DFT results

A sheet of W2S3Te (Pmn21) (1 layer) was studied in LDA (remark: doubtful), where its EA equals 4.45 eV.
The (112̄0) surface of rubidium hexafluoroarsenate (RbAsF₆) (R3̄, #148) (3.8-Å-thick slab) was studied in LDA, where its ionization potential equals 9.04 eV.
Within rSCAN, the (110) surface of Ba3Sr (Fm-3m) (3.4 Å film) (remark: doubtful: it includes the strain energy of another functional's geometry) is found to have a γ_surf of 0.38 J/m^2.
The (001) surface of Pt-Ni compound PtNi₃ (C2/c, #15) (3.7-Å-thick slab) was studied in LDA, where its DOS within ~0.2 eV of EF equals 1.844 states/eV per atom, its spin polarization around the Fermi energy equals -74.34 % and its highest spin moment of any atom equals 0.804 μ_B.
Within PET-OMAD-S (machine-learned potential), Na3PSe4 (P-421c) is found to have a lowest zone-center optical phonon frequency (negative if imaginary) of 22.90 cm⁻¹.
Within PBEsol, the (11-20) surface of YSc (P-6m2) (13.8 Å film) is found to have a γ_surf of 1.17 J/m^2.
Within LDA, the (001) surface of baddeleyite-type TaNO (10.3-Å-thick slab) is found to have a calculated Eg^dir of 1.815 eV. Experiment gives bulk TaNO (P21/c) a smallest direct gap of 2.67 eV (powder, optical).
The (010) surface of hafnium tantalum niobium carbide (HfTa₂Nb₂C₅) (Imm2, #44) (4.5-Å-thick slab) was studied in PBEsol (remark: doubtful: the k-mesh, or the interpolation on it, may be too coarse), where its DOS within ~0.2 eV of EF equals 0.366 states/eV per atom.
The (110) surface of cobalt nickel silicide (CoNiSi₄) (I4₁/amd, #141) (7.6-Å-thick slab) was studied in LDA, where its DOS within ~0.2 eV of EF equals 0.371 states/eV per atom.
MgLaAuAl (F-43m) was studied in PBE, where its DOS within ~0.2 eV of EF equals 0.437 states/eV per atom, its average band velocity magnitude at EF equals 6.718 10⁵ m/s, its shear modulus (VRH average) equals 16.41 GPa, its polycrystalline Young's modulus (Hill) equals 45.24 GPa, its c11 equals 79.69 GPa and its c12 equals 52.93 GPa.
Within rev-vdW-DF2, Cl_{Se} (site 2 of 3) in ordered WSe₁.₅Te₀.₅ (P3m1, #156) (8.33% Cl doping) is found to have a lattice parameter a of 3.341 Å, a length of lattice vector c of 13.35 Å, an average nearest-neighbor distance at the 3-coordinate dopant site of 2.507 Å and a volumetric strain based on volume per atom of -1.097 %.
Within PBEsol+D3(BJ), the (112̄0) surface of ordered CdS₀.₅Se₀.₅ (P3m1, #156) (8.6-Å-thick slab) is found to have an EA of 4.36 eV.